BEEF-vdW predicts that BaLaNbO₆Zn [P1, no. 1] has a calculated smallest valence-to-conduction band gap at the same k-point of 3.301 eV. GW (G₀W₀@r²SCAN) gives CaSe₄Sr [P4/nbm, no. 125] a calculated smallest valence-to-conduction band gap at the same k-point of 2.722 eV and a median optical transition energy E_med of 6.651 eV. GW (G₀W₀@r²SCAN) gives Cl₃CsK₂ [P-3m1, no. 164] a calculated smallest valence-to-conduction band gap at the same k-point of 8.045 eV. hybrid DFT (HSE06) gives LiLuNiPb [F-43m, no. 216] (+1.5% biaxial strain in the (001) plane) a calculated smallest valence-to-conduction band gap at the same k-point of 0.901 eV, a directionally averaged hole effective mass (harmonic mean) of 0.176 m_e, a strain energy per atom of 3.556 meV/atom and a ⟨σ∥⟩ (tension positive) of 2.135 GPa. evGW@r²SCAN predicts that Li₃VO₄ (lithium orthovanadate) [I4/mmm, no. 139] (on the lattice of Li3NbO4) has a calculated smallest valence-to-conduction band gap at the same k-point of 2.007 eV. Experiment gives unstrained Li3VO4 (Pmn21) an optical gap of 3.87 eV (single crystal, UV-visible transmission edge). hybrid DFT (HSE06) predicts that CaIn₂S₄ (calcium indium sulfide) [I422, no. 97] has a calculated smallest valence-to-conduction band gap at the same k-point of 3.264 eV. In experiments on CaIn2S4 (Fd-3m), the band gap is 1.98 eV. DFT (LDA) predicts that Cs₂FGaH₄ [P4/mmm, no. 123] has a calculated smallest valence-to-conduction band gap at the same k-point of 1.219 eV. HSEsol predicts that Li₉NSe₃ [Pm-3m, no. 221] (on the lattice of Li9NS3) has a calculated smallest valence-to-conduction band gap at the same k-point of 3.082 eV and a median optical transition energy E_med of 7.544 eV. B3PW91 gives ZnZrO₃ (zinc zirconate) [Pnma, no. 62] a calculated smallest valence-to-conduction band gap at the same k-point of 5.162 eV. HSE06+D3(BJ) predicts that AgAuS₂ [C2/m, no. 12] (+2.25% biaxial strain in the (010) plane) (remark: doubtful) has a calculated smallest valence-to-conduction band gap at the same k-point of 1.654 eV. DFT (PBEsol) predicts that O₄SiSn [Cmmm, no. 65] has a calculated smallest valence-to-conduction band gap at the same k-point of 2.071 eV. sX-LDA gives Ag₄S₂SiSnTe₄ [Cm, no. 8] a calculated smallest valence-to-conduction band gap at the same k-point of 0.862 eV. r²SCAN0 predicts that Cs3TcO4 [I-42m] has a calculated smallest valence-to-conduction band gap at the same k-point of 3.503 eV. hybrid DFT (HSE06) gives BLiSe₂ [I-42d, no. 122] a calculated smallest valence-to-conduction band gap at the same k-point of 2.842 eV and a directionally averaged hole effective mass (harmonic mean) of 0.373 m_e. TASK gives Ga₃SSe₂ [P3m1, no. 156] (-0.75% biaxial strain in the (0001) plane) a calculated smallest valence-to-conduction band gap at the same k-point of 2.445 eV. HSE06+D3(BJ) gives S₅Sn₃Te [P31m, no. 157] a calculated smallest valence-to-conduction band gap at the same k-point of 1.869 eV. PBEsol+D3(BJ) gives BiGaO2S [P4mm] a calculated smallest valence-to-conduction band gap at the same k-point of 2.227 eV. DFT (PBEsol) gives Al₈AsGa₂P₄Sb₅ [C2, no. 5] (-1% biaxial strain in the (001) plane) a calculated smallest valence-to-conduction band gap at the same k-point of 0.636 eV. hybrid DFT (HSE06) gives GeO₄Sn [Cmmm, no. 65] (+2.4% biaxial strain in the (100) plane, other dimensions held) a calculated smallest valence-to-conduction band gap at the same k-point of 2.344 eV. HSE06+D3 gives C4H8N2O4 [C2/m] a calculated smallest valence-to-conduction band gap at the same k-point of 4.582 eV. hybrid DFT (HSE06) gives wurtzstannite CZTS a calculated smallest valence-to-conduction band gap at the same k-point of 1.395 eV and a directionally averaged hole effective mass (harmonic mean) of 0.522 m_e. SCAN gives NiPt₂Si₃Zr₃ [Imm2, no. 44] a calculated smallest valence-to-conduction band gap at the same k-point of 1.169 eV. hybrid DFT (HSE06) predicts that Bi₂S₃ (bismuth sulfide) [R-3c, no. 167] has a calculated smallest valence-to-conduction band gap at the same k-point of 2.101 eV. Experimentally, Bi2S3 (Pnma) has a smallest direct gap of 1.7 eV (electrodeposited film). mBEEF predicts that RbNaZnTe2 [C2/c] has a calculated smallest valence-to-conduction band gap at the same k-point of 2.510 eV. TASK gives Be₄Se₅TeZn₂ [P3m1, no. 156] (-0.5% biaxial strain in the (0001) plane) a calculated smallest valence-to-conduction band gap at the same k-point of 3.188 eV. DFT (LDA) gives monoclinic barium bismuthate [C2/m, no. 12] (-1.5% biaxial strain in the (001) plane) (remark: doubtful: the gap is so narrow that the bands may be crossed or inverted) a calculated smallest valence-to-conduction band gap at the same k-point of 0.949 eV. ωB97X gives MgPbTe₄Zn₂ [Amm2, no. 38] (on the lattice of MgCdZn2Te4) a calculated smallest valence-to-conduction band gap at the same k-point of 5.367 eV. HSE06+D3 gives SSe₇Sn₃Ti [P3m1, no. 156] a calculated smallest valence-to-conduction band gap at the same k-point of 0.968 eV. DD-PBE0 gives C₂₀H₁₇N₃O₃ [P1, no. 1] (at 0.5 GPa) a calculated smallest valence-to-conduction band gap at the same k-point of 5.355 eV. CAM-B3LYP gives Rb3KZn2Pb2 [Pm] (-1.5% biaxial strain in the (001) plane) a calculated smallest valence-to-conduction band gap at the same k-point of 2.946 eV. HISS predicts that CaPb₂S₃ [P-3m1, no. 164] has a calculated smallest valence-to-conduction band gap at the same k-point of 1.894 eV, a directionally averaged hole effective mass (harmonic mean) of 0.262 m_e, a G_Hill of 36.00 GPa, an isotropic Young's modulus in the Voigt–Reuss–Hill (VRH) scheme of 90.34 GPa, a C11 of 104.6 GPa and a C12 of 33.17 GPa. rVV10 gives C₆H₂B₂Cl₂Se₄ [P-1, no. 2] (-1% biaxial strain in the (001) plane) a calculated smallest valence-to-conduction band gap at the same k-point of 2.659 eV.